Simulation summary

cubic YTiPdCu (space group F-43m) by r2SCAN+D3(BJ)-ATM → density of states within about 0.2 eV of the Fermi level 0.984 states/eV per atom, mean Fermi velocity 3.270 10⁵ m/s, spin polarisation near the Fermi level 39.99 %, largest spin moment on one atom 1.262 μB
orthorhombic Nb2WSi6 (space group C222) by GGA-PBEsol → density of states within about 0.2 eV of the Fermi level 0.332 states/eV per atom, shear modulus (Hill average) 154.3 GPa, Young's modulus (Hill average) 368.9 GPa, Poisson's ratio (Hill average) 0.196, longitudinal speed of sound in a polycrystal 7.581 km/s, transverse speed of sound in a polycrystal 4.663 km/s
monoclinic WNi3Pd (space group Cm) by rVV10 → density of states within about 0.4 eV of the Fermi level 0.939 states/eV per atom
Rb2CdF4 (space group I4/mmm), +0.8% biaxial strain in the (001) plane by r2SCAN+D3(BJ)-ATM → static dielectric constant 11
monoclinic Zn4TeSeCl4 (space group C2/m) by PBEsol+D3(BJ) (remark: doubtful: it includes the strain energy of another functional's geometry) → energy of mixing from Zn2SeCl2 and Zn2TeCl2 in the P-3m1 structure 12.12 meV/atom
hexagonal TiWS2Te2 (space group P-6m2) by vdW-DF-C09 → largest spin moment on one atom 0.000 μB
monoclinic Co2NiSi3P6 (space group C2) by r2SCAN meta-GGA (remark: without LO-TO splitting) → highest zone-center phonon frequency 525 cm⁻¹
triclinic LiLa2TaS4O2 (space group P1) by r2SCAN meta-GGA → hole mass (harmonic mean over directions) 0.818 m_e
LiBaAs (space group P-6m2) by PET-OMAD-S (machine-learned potential) → shear modulus (Hill average) 20.50 GPa, Young's modulus (Hill average) 51.46 GPa, elastic constant C11 69.21 GPa, elastic constant C12 21.81 GPa, elastic constant C13 17.22 GPa, elastic constant C33 64.90 GPa
tetragonal Ga2AlP2As (space group I-4m2), at 3 GPa by SCAN → volume 21 Å³ per atom
HfZrTiS6 (space group P312) by rVV10 → volume 22 Å³ per atom
tetragonal AgMn2InTe4 (space group I-42m), +0.75% biaxial strain in the (001) plane by GGA-PBEsol → net magnetic moment 0.0 μB per atom
monoclinic Sn5CdSe6 (space group C2/m) by r2SCAN meta-GGA (remark: doubtful: the gap is so narrow that the bands may be inverted) → mean electron effective mass 0.21 electron masses
Hf3Ag2AuZn6 (space group Immm) by SOGGA → formation energy -0.2 eV per atom
orthorhombic ordered Hf0.5Ti0.5Zn2 (space group Pmmm) by GGA-PBEsol → volume 15 Å³ per atom
cubic sodium tetrathioantimonate (Na3SbS4) (space group P-43m) by GGA-PBEsol → volume 29 Å³ per atom [expt.: Na3SbS4 (P-421c): volume = 23.39 Å³/atom (diffraction)]